Calculated properties

Calculations on AlCo3Ti2 (space group Cmmm) with r2SCAN meta-GGA yield a magnetic moment of 0.3 μB/atom. With DFT-LDA, we obtain for TiSiC2 (space group P63mc) (at 20 GPa) a computed VBM–CBM gap of 0.8 eV. With DFT-LDA, we obtain for IrBa2O4 (space group I4/mmm) (-1% isotropic strain within the (110) plane) a near-Fermi-level density of states (DOS, window half-width ≈ 0.2 eV) of 0.531 states/eV per atom. Calculations on PbGe2F6 (space group C2/m) with r2SCAN meta-GGA yield an ε(0) of 17. With DFT-LDA, we obtain for MoW2VSi8 (space group Pmmm) a near-Fermi-level density of states (DOS, window half-width ≈ 0.4 eV) of 0.259 states/eV per atom. Calculations on AuCa2O2I (space group R-3m) with PET-MAD-S 1.6 (machine-learned potential) (remark: without LO-TO splitting) yield a top zone-centre optical mode of 605 1/cm. With AM05, we obtain for CuAu2Hf (space group P4/mmm) a near-Fermi-level density of states (DOS, window half-width ≈ 0.2 eV) of 0.645 states/eV per atom and a ⟨vF⟩ of 4.586 10⁵ m/s. Calculations on SrMgS2O8 (space group R-3) with HSE06 hybrid DFT yield a computed VBM–CBM gap of 8.1 eV. With HSE06+BSE, we obtain for Al2LuN3 (space group Imm2) a n(589 nm) with excitonic effects of 2.407. Calculations on zinc-blende HgSe (space group F-43m) (-1.5% uniaxial strain along [111], other dimensions held) with PBEsol+D3(BJ) yield a computed VBM–CBM gap of 0.0 eV. Experimentally, unstrained HgSe (F-43m) has a band gap of 0.0 eV (zero-gap material). Calculations on CuAl7 (space group Fm-3m) (on the lattice of AgAl7) with PBEsol+SOC (remark: doubtful) yield a near-Fermi-level density of states (DOS, window half-width ≈ 0.2 eV) of 0.328 states/eV per atom. Calculations on V5Cr (space group P4/mmm) with AM05 yield a near-Fermi-level density of states (DOS, window half-width ≈ 0.2 eV) of 1.530 states/eV per atom. Calculations on Hf3Zr5Al4 (space group Cm) with HISS yield a computed VBM–CBM gap of 0.0 eV. Calculations on cadmium germanium phosphide chalcopyrite (+1% isotropic strain within the (001) plane) with PBE0 yield a volume of 23 Å³/atom. In the lab, unstrained CdGeP2 (I-42d) shows a volume of 22.15 Å³/atom (diffraction). Calculations on MgHgZnCdTe4 (space group Cm) (-3% biaxial strain in the (010) plane, other dimensions held) with SevenNet-l3i5 (machine-learned potential) yield an E_strain of 15.99 meV per atom and an average in-plane stress (tensile positive) of -2.605 GPa. Calculations on HgP2 (space group Pna2_1) (uniaxial [001] strain of -1.5%) with r2SCAN meta-GGA yield a lowest zone-center optical phonon frequency (negative if imaginary) of 41.67 1/cm, an average electronic part of the relative permittivity of 11.70 and a directionally averaged long-wavelength refractive index of 3.420. Calculations on Ga3Al3P2Bi4 (space group P3m1) with PET-MAD-S 1.6 (machine-learned potential) (remark: without LO-TO splitting) yield a top zone-centre optical mode of 400 1/cm. With TASK, we obtain for ZnCd5Se3Te3 (space group P3m1) a computed VBM–CBM gap of 1.5 eV. With r2SCAN meta-GGA, we obtain for Bf-titanium monoboride a volume of 11 Å³/atom. In experiments on TiB (Pnma), the volume is 10.67 Å³/atom (diffraction). Calculations on NaBZrO4 (space group I-4) with HSE06 hybrid DFT yield a formation enthalpy of -2.7 eV atom⁻¹. Calculations on TiMg6O8 (space group Fm-3m) with r2SCAN meta-GGA yield a lowest zone-center optical phonon frequency (negative if imaginary) of 195.8 1/cm. With PET-OMat-S+D3(BJ) (machine-learned potential), we obtain for Y3H3I2ClBr3 (space group Cm) a lowest zone-center optical phonon frequency (negative if imaginary) of 83.62 1/cm. Calculations on Mg2CdS3 (space group Cc) with DFT (PBEsol) yield a volume of 23 Å³/atom. Calculations on Cd3ZnSSe2Te (space group P1) with r2SCAN meta-GGA yield a longitudinal wave speed cL in a polycrystal of 3.784 km/s, a shear sound speed (polycrystalline) of 1.827 km/s and a Debye temperature derived from elastic moduli of 202.0 K.